Calculated properties

Q: What does HSE06@PBE give for an atomically thin sheet of GeSe?
A: The ionization potential is 4.76 eV.

Task: estimate the PBE result for a (110) slab of Heusler AlMn₂V (4.1-Å-thick slab) (remark: doubtful).
Answer: density of states within about 0.2 eV of the Fermi level 0.831 states/eV per atom, spin polarisation near the Fermi level -41.22 % and largest spin moment on one atom 2.465 μB

Q: What does PBEsol give for a slab model of the (100) surface of RuO₂ (≈9 Å thick, O → Se substitution at the outermost O sites)?
A: The work function is 5.05 eV.

In experiments on bulk FeAl (Pm-3m), the band gap is 0 eV (metallic, no gap).
Q: What does PBE give for a (110) slab of cubic FeAl (space group Pm3̄m) (6.0-Å-thick slab)?
A: The computed band gap is 0.00 eV.

Q: What does PET-OMAD-S+D3(BJ) (machine-learned potential) give for an atomically thin sheet of hexagonal MoSSe (space group P6₃mc) (4 ML)?
A: The cleavage energy is 0.95 J/m².

Task: estimate the PBE result for the Zr_{Ti} defect in O3-TiNaO₂ (1/7 substitution) (remark: doubtful).
Answer: spin polarisation near the Fermi level -1.08 %, net spin moment of the cell 4.942 μB and largest spin moment on one atom 0.668 μB

Q: What does HSE06@PBE give for a sheet of As4S3Se3 (space group Cm) (1 layer)?
A: The computed smallest direct gap is 1.510 eV.

Task: estimate the PBE result for rhombohedral AlInCTe (space group R3m).
Answer: hole mass (harmonic mean over directions) 0.184 m_e

Task: estimate the PBE+SOC result for Ge substituting for As (10-fold site) in CoAgAs4 (space group R-3m) (25% Ge).
Answer: density of states within about 0.4 eV of the Fermi level 0.519 states/eV per atom

Q: What does PBEsol give for a (010) slab of orthorhombic TlAgTe (space group Pnma) (7.4-Å-thick slab)?
A: The ionization potential is 4.71 eV.

Task: estimate the LDA result for monoclinic PbSn₄GeTe₆ (space group C2/m).
Answer: computed band gap 0.00 eV

Task: estimate the PBE+D3(BJ) result for the (010) surface of SnGeSiN4 (space group P21/m) (6.3 Å film) (remark: doubtful: it includes the strain energy of another functional's geometry).
Answer: surface energy 1.98 J/m²

Q: What does vdW-DF-cx give for Si substituting for As in rock-salt AlAs (space group Fm-3m) (1 in 27) (remark: doubtful)?
A: The density of states within about 0.4 eV of the Fermi level is 0.335 states/eV per atom.

Q: What does PBEsol give for rhombohedral GaY₃O₆ (space group R3)?
A: The formation energy is -3.17 eV per atom.

Q: What does MACE-MPA-0 (machine-learned potential) give for a (010) slab of orthorhombic Mo₂W₂Nb (space group Fmmm) (9.0-Å-thick slab)?
A: The surface energy is 2.91 J/m².

Task: estimate the PBEsol result for a (001) slab of orthorhombic Ti₂ZrN₃ (space group Immm) (9.2-Å-thick slab).
Answer: surface energy 3.02 J/m²

Q: What does Stillinger-Weber (force field) give for monoclinic Zn₂Hg₄Se₂STe₃ (space group Pm)?
A: The shear modulus (Hill average) is 18.01 GPa, the Young's modulus (Hill average) is 48.49 GPa, the highest zone-centre vibration of the computed cell is 395.3 cm⁻¹ and the energy of mixing from Hg4Zn2Se3Te3 and Hg4Zn2S3Te3 in the Pm structure is 0.424 meV/atom.

Task: estimate the PBEsol result for monoclinic RbGeCl₃ (space group P2₁/m).
Answer: formation energy -1.35 eV per atom

Q: What does PBE give for a (010) slab of monoclinic ZnCdMgO₃ (space group Cm) (6.6-Å-thick slab)?
A: The computed band gap is 1.45 eV.

Task: estimate the PW91 result for cubic ordered In₀.₇₅Ga₀.₂₅N (space group P4̄3m) (remark: doubtful: it includes the strain energy of another functional's geometry).
Answer: formation energy -0.04 eV per atom

Q: What does PBE give for a slab model of the (110) surface of AlTa (approx. thickness: 12 Å, orientation: {100} (parent cubic basis))?
A: The work function is 4.13 eV.

Q: What does PBE give for a neutral Al vacancy (site 2 of 3) in InGa2Al3N6 (space group Cm) (24-atom cell)?
A: The computed widest gap near the Fermi level is 0.941 eV and the computed gap between filled and empty levels is 0.000 eV.

Task: estimate the PBE result for the Fe_{Co} defect in C15 Co₂Ta (1/16 substitution) (remark: doubtful).
Answer: net spin moment of the cell 6.319 μB

Task: estimate the PBE result for a sheet of VNbS4.
Answer: lattice constant a 3.324 Å, lattice constant b 5.760 Å, mean distance to the nearest neighbour 2.407 Å, height between the outermost atoms 3.034 Å and mean distance from V to its 6 nearest neighbours 2.396 Å

As measured, bulk GeTe (R3m) has an optical gap of 0.5 eV.
Task: estimate the HSE06@PBE result for the (11-20) surface of α-GeTe (space group R3m) (6.2 Å film).
Answer: computed band gap 0.79 eV

As measured, InTe (P63/mmc) has a band gap of 2.1 eV (film, 1 layer, scanning tunnelling spectroscopy).
Task: estimate the HSE06 result for an atomically thin sheet of rhombohedral InTe (space group R3m) (3 ML).
Answer: computed smallest direct gap 1.373 eV

Task: estimate the PBE result for a (101) slab of tetragonal PtCoSi₄ (space group P4/mmm) (9.6-Å-thick slab).
Answer: work function 4.97 eV

Task: estimate the PBEsol result for trigonal ordered Sn₀.₅Ge₀.₅TiO₄ (space group P3) (remark: doubtful: the cell and its end members may not have kept one structure).
Answer: energy of mixing from GeTiO4 and SnTiO4 in the P312 structure 0.703 meV/atom

Q: What does PBEsol give for a (010) slab of orthorhombic ordered WGe₀.₅Si₁.₅ (space group Amm2) (9.1-Å-thick slab)?
A: The mean distance to the nearest neighbour is 2.531 Å, the distance between the film's outermost nuclei is 7.348 Å and the shortest distance between two atoms is 2.492 Å.

Task: estimate the r2SCAN result for a (110) slab of cubic MgTe (space group F4̄3m) (4.6-Å-thick slab).
Answer: ionization potential 6.26 eV

Task: estimate the r2SCAN result for an atomically thin sheet of Sn₂GeSSe₅.
Answer: computed widest gap near the Fermi level 0.817 eV and computed gap between filled and empty levels 0.817 eV

Task: estimate the PBEsol result for wurtzite SnC (space group P63mc).
Answer: volume 15.9 Å³ per atom